When hexagonal YAlSi (P-6m2) is calculated with PBEsol, the smallest principal value of the phonon-limited resistivity tensor at room temperature is 22.82 uOhm cm, the ρ_max/ρ_min over crystal directions is 1.16, the phonon-limited electrical resistivity at 77 K from the Ziman formula is 3.15 uOhm cm, the temperature coefficient of resistivity (TCR) due to electron-phonon scattering at room temperature is 0.39 % per K, the electron momentum relaxation time at room temperature (Drude model) is 43.4 fs and the plasma frequency (PBEsol) is 2.17 eV. When hexagonal NaCoO2 (P63/mmc) (temperature: 300) is calculated with Boltzmann equation in r2SCAN+U, the directionally averaged κ_L at room temperature (BTE, r2SCAN+U) is 37.07 W m⁻¹ K⁻¹ and the wave-like tunneling fraction of the lattice thermal conductivity at room temperature from the Boltzmann transport equation with r2SCAN+U is 1 %. In the lab, NaCoO2 (R-3m) shows a thermal conductivity of 37 W/(m K) (in the basal plane, 300 K). We ran HSE06 on clinopyroxene CaZnGe2O6 (C2/c) and found that its calculated direct gap E_g^dir is 4.64 eV. We ran r2SCAN, averaged at 300 K on ZrI2 (R3m) and found that its mean hole effective mass m_h* is 0.62 mₑ. When cubic KBiF6 (Fm-3m) is calculated with r2SCAN, the ρ is 3.03 g/cm³, the energy relative to competing phases is 22 meV atom⁻¹ and the E_coh per atom is 3.42 eV atom⁻¹. When trigonal Tb2ZnTl3 (P3m1) is calculated with r2SCAN, the ρ is 11.00 g/cm³, the energy relative to competing phases is 62 meV atom⁻¹ and the electronic DOS g(E_F) is 0.51 per eV per atom. We ran r2SCAN+rVV10 on orthorhombic LaPS4 (Pnnm) and found that its net magnetization is 0.00 μB per atom. We ran r2SCAN, of the electrons alone, at long wavelengths on tetragonal Li2CaSnS4 (I-42m) and found that its refraction index is 2.195 and its birefringence is 0.042. When trigonal Al2TeO6 (P-31m) is calculated with HSE06, the E_f is -2.13 eV atom⁻¹. When hexagonal NaCaBi (P63/mmc) (temperature: 300, doping: 20) is calculated with a relaxation time of 10 fs in r2SCAN with spin-orbit coupling, the (S²σ)_max for electron doping (CRTA, τ = 10 fs, T = 300 K) is 2.5 μW/(cm K²) and the peak thermoelectric power factor (PF) for holes at room temperature with a constant relaxation time of 10 fs is 4.6 μW/(cm K²). When trigonal CaSn2N2 (P-3m1) is calculated with HSE06, the volume is 18.1 Å³/atom. We ran r2SCAN on orthorhombic CaNH (Pmmn) and found that its ρ is 2.62 g/cm³, its energy relative to competing phases is 49 meV atom⁻¹ and its E_coh per atom is 3.95 eV atom⁻¹. We ran r2SCAN, from the optical spectrum on rhombohedral Li2Mg5Hf10N16 (R-3m) (wavelength: 633, thickness: 10) and found that its intraband plasma energy ħω_p is 3.29 eV. We ran r2SCAN fit to orders on monoclinic AgCrGeS4 (P2/m) (transition: Néel) and found that its Néel temperature in the mean-field approximation from a fit to the energies of magnetic configurations is 146 K, its Curie–Weiss temperature Θ_CW from exchange parameters fitted to magnetic orderings is -129 K, its magnon bandwidth from energy mapping is 27 meV and its magnon speed from a fit to the energies of magnetic configurations is 21.7 km s⁻¹. When orthorhombic Sr2Rh2Ir3B4 (F222) is calculated with r2SCAN with the coupling to phonons, the electronic specific heat coefficient γ calculated with r2SCAN is 20.28 mJ/(mol K²). We ran Boltzmann equation in PET-MAD, on a structure that the potential relaxed and DFT didn't on orthorhombic NaInSnO4 (Pnma) (temperature: 300) and found that its mean LTC at room temperature (phonon Boltzmann equation, machine-learned force field) is 5.93 W m⁻¹ K⁻¹, its largest principal value of the lattice thermal conductivity tensor at room temperature (machine learning interatomic potential, phonon BTE) is 10.70 W m⁻¹ K⁻¹, its lowest directional lattice thermal conductivity at room temperature from the Boltzmann transport equation with a machine-learning interatomic potential is 3.13 W m⁻¹ K⁻¹, its ratio of largest to smallest principal lattice thermal conductivity at room temperature from the phonon Boltzmann equation with a machine-learnt potential is 3.41, its mean lattice contribution to the thermal conductivity at room temperature with all elements monoisotopic (Boltzmann equation, machine-learnt potential) is 5.97 W m⁻¹ K⁻¹ and its mean relative phonon linewidth at room temperature (BTE, machine-learning potential) is 2.0 %.